Simulation summary

HSE06 hybrid DFT gives Ti2Fe2Rh2GaAl [No. 115] a calculated maximum gap around the Fermi energy of 1.127 eV and a calculated ε(lowest unoccupied) − ε(highest occupied) of 1.127 eV.
DD-RSH-CAM predicts that molybdenum substituting for niobium (Mo_Nb) in lithium niobite (LiNbO2) [No. 160] (site fraction 1/13) (remark: doubtful: the run may have ended in a false, metastable or unconverged electronic or spin state) has a calculated maximum gap around the Fermi energy of 1.905 eV, a calculated ε(lowest unoccupied) − ε(highest occupied) of 0.000 eV and a highest spin moment of any atom of 0.419 μ_B.
GW (G₀W₀@r2SCAN) predicts that phosphorus substituting for sulfur (P_S) (site 1 of 2) in GaSH [No. 1] (site fraction 1/8) has a calculated maximum gap around the Fermi energy of 1.789 eV and a calculated ε(lowest unoccupied) − ε(highest occupied) of 0.935 eV.
mBEEF predicts that a neutral oxygen vacancy defect (v_O) (4-fold site) in potassium metaborate (KBO2) [No. 167] (48-atom supercell) has a calculated maximum gap around the Fermi energy of 3.933 eV and a calculated ε(lowest unoccupied) − ε(highest occupied) of 3.933 eV.
HSE06 hybrid DFT gives gold substituting for indium (Au_In) in CuAu-ordered copper indium disulfide [No. 115] (site fraction 1/8) a calculated maximum gap around the Fermi energy of 0.925 eV and a calculated ε(lowest unoccupied) − ε(highest occupied) of 0.000 eV. Experimentally, undoped CuInS2 (I-42d) has a band gap of 1.57 eV.
HSE06 hybrid DFT predicts that As substituting for Se (next to 2 Ag, 3 Ca and 1 Y) in Ca2YAgSe4 [P2/m] (1 in 16) (remark: doubtful: the run may have ended in a false, metastable or unconverged electronic or spin state) has a calculated maximum gap around the Fermi energy of 0.804 eV, a total magnetization of the cell of 0.500 μ_B and a highest spin moment of any atom of 0.128 μ_B.
DD-r2SCANH gives a neutral nitrogen vacancy defect (v_N) (site 2 of 5) in ordered Sc0.2In0.8N [No. 8] (30-atom supercell) a calculated maximum gap around the Fermi energy of 1.240 eV, a calculated ε(lowest unoccupied) − ε(highest occupied) of 0.554 eV, a total magnetization of the cell of 1 μ_B and a highest spin moment of any atom of 0.085 μ_B.
MGGAC gives a neutral gallium vacancy defect (v_Ga) in Mg2AuGaSe4 [No. 121] (32-atom supercell) (remark: doubtful: the moment doesn't fit the electron count, so bands are partly filled on this k-mesh) a calculated maximum gap around the Fermi energy of 1.958 eV and a calculated ε(lowest unoccupied) − ε(highest occupied) of 0.000 eV.
HSE06 hybrid DFT gives a 2D form of MgSnSi2O6 a calculated maximum gap around the Fermi energy of 4.573 eV and a calculated ε(lowest unoccupied) − ε(highest occupied) of 4.573 eV.
SG4 predicts that arsenic substituting for selenium (As_Se) (site 1 of 2) in Tl2Hg3Se4 [No. 15] (site fraction 1/16) has a calculated maximum gap around the Fermi energy of 0.844 eV and a calculated ε(lowest unoccupied) − ε(highest occupied) of 0.000 eV. In the lab, undoped Tl2Hg3Se4 (C2/c) shows an optical gap of 1.57 eV (at an unstated temperature).
DD-r2SCANH predicts that molybdenum substituting for aluminum (Mo_Al) in Rh2O3(II)-type aluminium oxide (12.5% Mo doping) has a calculated maximum gap around the Fermi energy of 5.819 eV, a calculated ε(lowest unoccupied) − ε(highest occupied) of 5.819 eV and a total magnetization of the cell of 3 μ_B. Experimentally, undoped Al2O3 (phase not stated) has a band gap of 8.8 eV.
HSE06 hybrid DFT predicts that a neutral W vacancy (6-fold site) in YAgW2O8 [C2/m] (24-atom cell) has a calculated maximum gap around the Fermi energy of 1.700 eV, a calculated ε(lowest unoccupied) − ε(highest occupied) of 1.700 eV, a total magnetization of the cell of 2 μ_B and a highest spin moment of any atom of 0.632 μ_B.
r2SCAN+rVV10 predicts that In6Al2P5As3 [No. 1] has a calculated maximum gap around the Fermi energy of 1.097 eV and a calculated ε(lowest unoccupied) − ε(highest occupied) of 1.097 eV.
HSE06 hybrid DFT gives Ge substituting for Bi (8-fold site) in Bi3O4Br [P4/mmm] (1 in 12) (remark: doubtful) a calculated maximum gap around the Fermi energy of 1.126 eV.
HISS gives MgCd3Sn2O8 [No. 44] a calculated maximum gap around the Fermi energy of 3.250 eV and a calculated ε(lowest unoccupied) − ε(highest occupied) of 3.250 eV.
DD-r2SCANH gives a neutral P vacancy (site 4 of 6) in Ga2AlP3 [Cm] (36-atom cell) a calculated maximum gap around the Fermi energy of 0.973 eV, a calculated ε(lowest unoccupied) − ε(highest occupied) of 0.493 eV, a total magnetization of the cell of 1 μ_B and a highest spin moment of any atom of 0.198 μ_B.
HSE06 hybrid DFT gives N substituting for O (site 3 of 6) in ZnIn2VO6 [P1] (1 in 18) a calculated maximum gap around the Fermi energy of 2.939 eV, a calculated ε(lowest unoccupied) − ε(highest occupied) of 2.939 eV, a total magnetization of the cell of 2 μ_B and a highest spin moment of any atom of 0.812 μ_B.
HSE06 hybrid DFT gives a neutral chromium vacancy defect (v_Cr) in chromium selenide bromide (CrSeBr) [No. 156] (27-atom supercell) (remark: doubtful) a calculated maximum gap around the Fermi energy of 0.471 eV, a calculated ε(lowest unoccupied) − ε(highest occupied) of 0.471 eV, a total magnetization of the cell of 21 μ_B and a highest spin moment of any atom of 3.212 μ_B.
HSE06 hybrid DFT gives sodium substituting for lead (Na_Pb) in massicot (plumbous oxide) (site fraction 1/16) (remark: doubtful: the run may have ended in a false, metastable or unconverged electronic or spin state) a calculated maximum gap around the Fermi energy of 2.508 eV and a calculated ε(lowest unoccupied) − ε(highest occupied) of 0.000 eV. Measurements on undoped PbO (massicot (β), Pbcm) find a band gap of 2.8 eV (approximate value).
BEEF-vdW predicts that a neutral Pb vacancy (site 1 of 4) in Pb6SeTe5 [Pmmm] (24-atom cell) has a calculated maximum gap around the Fermi energy of 0.942 eV and a calculated ε(lowest unoccupied) − ε(highest occupied) of 0.000 eV.
HSE06 hybrid DFT gives neutral lithium in an interstitial position (Li_i) in Mg2Ga3AlO8 [No. 12] (28-atom supercell) a calculated maximum gap around the Fermi energy of 4.577 eV and a calculated ε(lowest unoccupied) − ε(highest occupied) of 0.000 eV.
HSE06+SOC predicts that two-layer pseudowollastonite (CaSiO3) [C2/c] has a calculated maximum gap around the Fermi energy of 6.559 eV and a calculated ε(lowest unoccupied) − ε(highest occupied) of 6.559 eV.
HSE06 hybrid DFT gives Ag substituting for Lu in Lu2Si2O7 [C2/m] (1 in 6) a calculated maximum gap around the Fermi energy of 4.142 eV, a calculated ε(lowest unoccupied) − ε(highest occupied) of 2.075 eV, a total magnetization of the cell of 2 μ_B and a highest spin moment of any atom of 0.871 μ_B. Experiment gives undoped Lu2Si2O7 (C2/m) an optical gap of 7.15 eV (10 K, exciton peak in synchrotron VUV luminescence excitation).
r2SCAN50 predicts that CaTiF6 [R-3] has a calculated maximum gap around the Fermi energy of 11.24 eV and a calculated ε(lowest unoccupied) − ε(highest occupied) of 11.24 eV.